{"formula": "LaGa₃Te₆", "sg": "I4/mcm", "xc": "r2SCAN+rVV10", "total magnetic moment per atom [Bohr magnetons per atom]": 0.00}
{"formula": "KNa₁₁Rh₆F₃₆", "sg": "P3", "xc": "r²SCAN", "formation energy per atom [eV atom⁻¹]": -2.36}
{"formula": "Mg₂In₃", "sg": "Cmmm", "xc": "r2SCAN+rVV10", "volume [A^3/atom]": 23.1}
{"formula": "Nb2SiP3", "sg": "P-4m2", "xc": "r²SCAN", "density ρ [g/cm^3]": 5.63, "signed distance to the hull of all other phases (positive above) [meV per atom]": 100, "cohesive energy [eV atom⁻¹]": 5.31, "density of states at the Fermi energy [per eV per atom]": 0.31}
{"formula": "ScPtAl", "sg": "P-62m", "xc": "r²SCAN", "density ρ [g/cm^3]": 8.43, "signed distance to the hull of all other phases (positive above) [meV per atom]": 37, "cohesive energy [eV atom⁻¹]": 5.63, "density of states at the Fermi energy [per eV per atom]": 0.73}
{"formula": "LiBiO₂(OH)₂", "sg": "C2/m", "xc": "r2SCAN+D4", "formation energy per atom [eV atom⁻¹]": -1.25}
{"formula": "Rb2ZrTe3O12", "sg": "R-3m", "xc": "HSE", "theoretical band gap [eV]": 3.55}
{"formula": "Sn₄Se₃S₅", "sg": "Cm", "xc": "HSE", "theoretical band gap [eV]": 1.31, "experimental value": "SnS1.25Se0.75 (alloy, P-3m1): optical gap = 1.71 eV (300 K, piezoreflectance)"}
{"formula": "Ba₂Mg₃Bi₃", "sg": "P6₃/mcm", "xc": "GGA-PBEsol", "formation energy per atom [eV atom⁻¹]": -0.47}
{"formula": "PdCr2O6", "sg": "Cmmm", "xc": "r²SCAN", "formation energy per atom [eV atom⁻¹]": -1.59}
{"formula": "Ca₇SnNb₈F₄₈", "sg": "P1", "xc": "HSE", "theoretical band gap [eV]": 2.01}
{"formula": "LiIrIn₂", "sg": "Fm-3m", "case": "(110) facet", "xc": "r2SCAN+rVV10", "WF [eV]": 4.31}
{"formula": "claudetite arsenic(III) oxide", "sg": "P2₁/c", "xc": "HSE", "theoretical direct band gap [eV]": 4.91, "bandgap calculated with spin–orbit coupling (SOC) [eV]": 4.70, "experimental value": "band gap = 4.0 eV (monoclinic)"}
{"formula": "ZrTa₃N₆", "sg": "P2₁/m", "xc": "r²SCAN", "volume [A^3/atom]": 11.0}
{"formula": "Ta₈MoN₁₅", "sg": "C2/m", "xc": "r²SCAN", "volume [A^3/atom]": 12.7}
{"formula": "SrCa₂CdO₄", "sg": "R-3m", "xc": "HSE", "min[E_CB2(k) − E_CB1(k)] for k near the CBM (HSE06, up to 5 eV) [eV]": 2.27}